Computed values

## Ba5Si3 [I4/mcm]
r2SCAN+rVV10 results
volume per atom: 36.8 Å3/atom
measured: Ba5Si3 (P4/ncc): volume = 36.84 Å³/atom (298 K, diffraction)